{"compound": "BiGa", "space_group": "I4/m, #87", "method": "AM05", "calculated band gap [eV]": 0.00}
{"compound": "CuIr3Zr2Si4", "space_group": "P-4m2, #115", "method": "HSEsol", "calculated band gap [eV]": 0.00}
{"compound": "C7H6N4S3", "space_group": "P-1, #2", "method": "GW (G₀W₀@PBEsol)", "calculated band gap [eV]": 3.80}
{"compound": "36H-SiC", "space_group": "P3m1", "system": "-2.25% biaxial strain in the (0001) plane, other dimensions held", "method": "r2SCAN+D3(BJ)", "calculated band gap [eV]": 2.08, "experiment": "unstrained SiC (phase not stated): band gap 3.0 eV (298 K)"}
{"compound": "TiSn2S3Te3", "space_group": "P3m1, #156", "method": "rev-vdW-DF2", "calculated band gap [eV]": 0.00}
{"compound": "Li2SiO3", "space_group": "Cmc21, #36", "method": "GLLB-SC", "calculated band gap [eV]": 8.97}
{"compound": "C3H20N4S10", "space_group": "Fmm2, #42", "system": "P = 1 GPa", "method": "LDA", "calculated band gap [eV]": 1.44}
{"compound": "C22H14", "space_group": "P-1, #2", "system": "P = 0.5 GPa", "method": "HSE06+D3", "calculated band gap [eV]": 1.19, "experiment": "C22H14 (P-1) at ambient pressure: optical gap 1.84 eV (single crystal, 20 K, transmission EELS)"}
{"compound": "TaHfGe", "space_group": "P4/nmm, #129", "system": "P = 7.5 GPa", "method": "HSE06", "calculated band gap [eV]": 0.00}
{"compound": "V3HfO6", "space_group": "R-3, #148", "system": "fixed HfNb3O6 cell", "method": "HSE06", "calculated band gap [eV]": 2.22}
{"compound": "Ag2SiS3", "space_group": "P21/c, #14", "system": "+3% biaxial strain in (001), no Poisson relaxation", "method": "HSE06", "calculated band gap [eV]": 2.60}
{"compound": "HgTa2O6", "space_group": "P42/mnm", "method": "TM", "calculated band gap [eV]": 2.41}
{"compound": "Ag3K2Br5", "space_group": "C2/m, #12", "method": "r²SCAN", "calculated band gap [eV]": 2.41}
{"compound": "ZnBaSi", "space_group": "P63/mmc, #194", "system": "+2.4% biaxial strain in (10-10), no Poisson relaxation", "method": "r²SCAN", "calculated band gap [eV]": 0.00}
{"compound": "CoRbO6Cl", "space_group": "P312, #149", "method": "PBEsol+DMFT", "remark": "doubtful: the differences between the cells may be largely numerical noise or rounding", "calculated band gap [eV]": 0.31}
{"compound": "Co6N", "space_group": "P-31m", "system": "spins alternating (0001) planes", "method": "PBEsol+SOC", "calculated band gap [eV]": 0.00}
{"compound": "CuFeBi", "space_group": "P4/nmm", "system": "+1.6% uniaxial strain along [001], other dimensions held", "method": "HSE06", "calculated band gap [eV]": 0.00}
{"compound": "Hg2CdMgSe4", "space_group": "P-1, #2", "system": "+2.4% biaxial strain in (010), no Poisson relaxation", "method": "HSE06", "calculated band gap [eV]": 2.12}
{"compound": "Ag2SrGeS3Se", "space_group": "P2, #3", "method": "M06-SX", "calculated band gap [eV]": 1.46}
{"compound": "C8H6Se2", "space_group": "P21/c, #14", "system": "fixed C8H6S2 cell", "method": "TM", "calculated band gap [eV]": 2.29}
{"compound": "Sb2Se2Te", "space_group": "R3m, #160", "system": "strained +1.2% in shear between [11-20] and [0001]", "method": "EV93", "calculated band gap [eV]": 0.56}
{"compound": "GaHgIr2", "space_group": "Fm-3m, #225", "method": "TM", "calculated band gap [eV]": 0.00}
{"compound": "CsMg4SbBi2", "space_group": "P4/mmm, #123", "method": "HSE06", "calculated band gap [eV]": 1.34}
{"compound": "tetragonal U3Si", "system": "+2.4% biaxial strain parallel to (100)", "method": "HISS", "calculated band gap [eV]": 0.00, "experiment": "unstrained U3Si (I4/mcm): band gap 0 eV (metallic, no gap)"}